Calculations on AlGaSc₂N₄ (P4/mmm, #123) with LDA+SOC yield a theoretical Eg^dir of 0.660 eV.
Calculations on cubic BaF₂ (Fm-3m, #225) (uniaxial strain ε = +0.8% along [111]) with PBEsol0 yield a theoretical Eg^dir of 9.344 eV. Experimentally, unstrained BaF2 (Fm-3m) has a smallest direct gap of 11.0 eV (far-UV reflectance).